InGaSb2 (P3m1) | DFT-PBE (remark: doubtful) | elastic tensor component C<sub>44</sub> 18.58 GPa | Poisson's ratio from the Hill-averaged bulk and shear moduli 0.261 | theoretical Vickers hardness (H<sub>v</sub>, empirical model) 3.398 GPa | longitudinal wave speed c<sub>L</sub> in a polycrystal 3.606 km s⁻¹ | transverse acoustic velocity v<sub>T</sub> in polycrystalline form 2.052 km s⁻¹ | Debye temperature derived from elastic moduli 211.2 K
trigonal InGaAlAs<sub>3</sub> (No. 156) | PET-MAD-S 1.6 (machine-learned potential) | Hill shear modulus 34.31 GPa | isotropic Young's modulus in the Voigt–Reuss–Hill (VRH) scheme 86.83 GPa | elastic tensor component C<sub>11</sub> 111.6 GPa | elastic tensor component C<sub>12</sub> 39.03 GPa | elastic tensor component C<sub>13</sub> 31.45 GPa | elastic tensor component C<sub>33</sub> 128.2 GPa
monoclinic ZrNb<sub>2</sub>PdSi<sub>4</sub> (No. 6) | DFT (LDA) | electronic DOS in a window of about ±0.2 eV centered on the Fermi energy 0.452 states/eV per atom
rhombohedral Tl<sub>3</sub>SbS<sub>3</sub> (No. 160), [0001], [1-100] shear strain component = +2.25% | DFT-r2SCAN | hole effective mass (harmonic mean over directions) 0.381 m_e [experiment: unstrained Tl3SbS3 (R3m): hole mass = 0.196 m_e (light holes, 10 K, from exciton line shapes in wavelength-modulated reflection)]
monoclinic ordered Sn<sub>0.5</sub>Ge<sub>0.25</sub>Si<sub>0.25</sub>O<sub>2</sub> (No. 6), under biaxial strain of +0.5% in the (001) plane | DFT-PBE | length of lattice vector a 4.577 Å | b-axis lattice constant 3.056 Å | c lattice constant 9.212 Å | mass density 6.007 g/cm³ | average distance from each atom to its closest neighbor 1.919 Å | distance from silicon to the closest atom in its first coordination shell 1.770 Å
tetragonal Mn<sub>3</sub>GaN (No. 123), under biaxial strain of -1.5% in the (001) plane | MACE-MPA-0 (machine-learned potential) (remark: not the ground state) | strain energy per atom 4.326 meV atom⁻¹ | average in-plane stress (σ<sub>xx</sub> + σ<sub>yy</sub>)/2 (tensile > 0) -4.569 GPa
Li8HfO6 (R-3), +1.6% biaxial strain in the (0001) plane | MACE-MPA-0 (machine-learned potential) | strain energy per atom 2.949 meV atom⁻¹ | average in-plane stress (σ<sub>xx</sub> + σ<sub>yy</sub>)/2 (tensile > 0) 3.169 GPa
Ti4Hf2CN (P-3m1), on the lattice of Ti4V2CN | r²SCAN+rVV10 | electronic DOS in a window of about ±0.2 eV centered on the Fermi energy 0.630 states/eV per atom
hexagonal MoReTe<sub>4</sub> (No. 187) | PW91 | magnetic moment 0.1 μ_B/atom
orthorhombic TiW<sub>6</sub> (No. 69) | GFN1-xTB (tight binding) | lowest optical phonon frequency at Γ (imaginary shown as negative) 42.81 1/cm
Ba2FeNbO6 (P4/mmm), at 7.5 GPa | DFT-r2SCAN | length of lattice vector a 3.985 Å | c lattice constant 8.102 Å | mass density 6.704 g/cm³ | average distance from each atom to its closest neighbor 2.125 Å | ⟨d⟩ from the Fe site to its 6 NNs 2.030 Å
bromargyrite (AgBr) | MS2 | mean atomic volume 24 Å³ per atom [experiment: volume = 24.07 Å³/atom (diffraction)]
CuSiO3 (R32) | DFT-PBEsol | mass density 5.300 g/cm³ | average distance from each atom to its closest neighbor 1.829 Å | length of lattice vector a 4.867 Å | c lattice constant 12.79 Å | ⟨d⟩ from the Cu site to its 3 NNs 1.948 Å
rhombohedral ordered Mg<sub>0.6</sub>Zn<sub>0.4</sub>O (No. 166), uniaxially strained by +1.5% along [0001] | rigid-ion Morse (force field) | strain energy per atom 1.780 meV atom⁻¹ | uniaxial stress (+ tensile, − compressive) 4.154 GPa
tetragonal Cs<sub>2</sub>AuBr<sub>4</sub> (No. 139) | DFT-PBEsol | mean atomic volume 36 Å³ per atom
trigonal ordered Cd<sub>0.5</sub>Zn<sub>0.5</sub>Te (No. 156), under biaxial strain of +1.6% in the (0001) plane | DFT-PBE | average electron effective mass 0.06 m_e
FePtNi6 (P4/mmm), -4.5% biaxial strain in the (001) plane | DFT (LDA) | magnetic moment 0.8 μ_B/atom
gamma-Ni<sub>2</sub>SiO<sub>4</sub>, opposite spins on successive (001) layers | rSCAN | magnetic moment 0.0 μ_B/atom
α-GeTe, under biaxial strain of +1.5% in the (0001) plane | revPBE | mean atomic volume 30 Å³ per atom [experiment: unstrained GeTe (Fm-3m): volume = 27.16 Å³/atom (diffraction)]
monoclinic CdSnSi<sub>2</sub>O<sub>7</sub> (No. 5) | DFT-PBEsol | average electron effective mass 0.35 m_e
orthorhombic CrVO<sub>4</sub> (No. 74) | DFT-PBE | mass density 4.078 g/cm³ | average distance from each atom to its closest neighbor 1.773 Å | length of lattice vector a 5.774 Å | b-axis lattice constant 6.089 Å | c lattice constant 7.734 Å | d<sub>min</sub>(Cr–any atom) 1.973 Å
rhombohedral ordered Cd<sub>0.2</sub>Hg<sub>0.8</sub>S (No. 160) | DFT-PBEsol | mass density 7.033 g/cm³ | average distance from each atom to its closest neighbor 2.543 Å | length of lattice vector a 4.158 Å | c lattice constant 50.85 Å | ⟨d⟩ from the Hg site to its 4 NNs 2.548 Å
orthorhombic ordered Mg<sub>0.75</sub>Zn<sub>0.25</sub>Se (No. 65) | SevenNet-0 (machine-learned potential) | Hill shear modulus 28.25 GPa | isotropic Young's modulus in the Voigt–Reuss–Hill (VRH) scheme 74.41 GPa
3C-SiC (F-43m) | rev-vdW-DF2 (remark: without LO-TO splitting) | maximum zone-center phonon frequency (no LO-TO splitting) 777 1/cm [experiment: highest zone-centre phonon = 797.5 cm⁻¹ (3C (zinc blende), 292 K, FTIR reflectance)]
orthorhombic ZnB₄Sn (Pmmm) | PW91 | electronic DOS in a window of about ±0.2 eV centered on the Fermi energy 0.208 states/eV per atom
tetragonal Nb<sub>2</sub>MnB<sub>2</sub> (No. 127), spin polarisation off | DFT-PBEsol | length of lattice vector a 5.802 Å | c lattice constant 3.271 Å | mass density 7.913 g/cm³ | average distance from each atom to its closest neighbor 2.153 Å
InVP₂Br₂ (#6), on the lattice of InVP2I2 | PBE+D3(BJ) | theoretical direct gap E<sub>g</sub>,dir 0.753 eV
tetragonal RbAlH<sub>4</sub> (No. 119) | DFT-PBE | formation enthalpy -0.2 eV per atom
monoclinic Mg<sub>2</sub>Sn<sub>2</sub>SiO<sub>8</sub> (No. 12) | MACE-MPA-0 (machine-learned potential) | formation enthalpy -2.2 eV per atom
rhombohedral Al<sub>4</sub>C<sub>2</sub>Sn (No. 160) | DFT (LDA) | electronic DOS in a window of about ±0.2 eV centered on the Fermi energy 0.229 states/eV per atom
NaHV2O6 (R3) | vdW-DF-C09 | mean atomic volume 11 Å³ per atom
NbMoO5 (Amm2), -1.5% uniaxial strain along [001] | RPBE | theoretical energy band gap 0.0 eV